First-principles data

When Al3 Pt2 [P-3m1, #164] is calculated with PET-OMat-S (machine-learned potential) (remark: without LO-TO splitting), the highest zone-center phonon frequency is 344 cm⁻¹.

When AlIn3As4 [P-43m] is calculated with r2SCAN (remark: without LO-TO splitting), the highest zone-center phonon frequency is 328 cm⁻¹.

When C8 Nb5 Ta3 [P3m1, #156] is calculated with PET-OMat-S (machine-learned potential) (remark: without LO-TO splitting), the highest zone-center phonon frequency is 658 cm⁻¹.

We ran PBE+D3(BJ) on cinnabar-type mercuric oxide (remark: without LO-TO splitting) and found that its highest zone-center phonon frequency is 552 cm⁻¹.

We ran PBE on H2 S1 Si1 [P4/mmm, #123] (remark: doubtful; without LO-TO splitting) and found that its highest zone-center phonon frequency is 1348 cm⁻¹.

When O6 Sn1 Sr2 Zr1 [P4/mbm, #127] is calculated with PBE (remark: without LO-TO splitting), the highest zone-center phonon frequency is 766 cm⁻¹.

When CsCl-type CsI [Pm-3m] is calculated with PBE (remark: without LO-TO splitting), the highest zone-center phonon frequency is 47 cm⁻¹. In the lab, it shows a highest zone-centre phonon of 63.7 cm⁻¹ (give or take 1.7).

When VCoSi [F-43m] (+2% uniaxial strain along [001]) is calculated with PET-OMat-S+D3(BJ) (machine-learned potential) (remark: without LO-TO splitting), the highest zone-center phonon frequency is 376 cm⁻¹.